formula & space group & case & experimental value & theory & V/N [Å3/atom] \\
\hline
anorpiment (As2S3) & - & under 0.5 GPa pressure & As2S3 (P-1) at ambient pressure: volume 24.42 Å³/atom (diffraction) & r²SCAN+D3(BJ) & 24 \\
monoclinic Ag2CuSiSTe3 & Cm & - & - & GGA-PBEsol & 25 \\
trigonal BaBi2O6 & P-31m & - & - & r²SCAN & 17 \\
tetragonal W2FeB2 & P4/mbm & +1% uniaxial deformation along [001] & - & PET-OMat-S (machine-learned potential) & 11 \\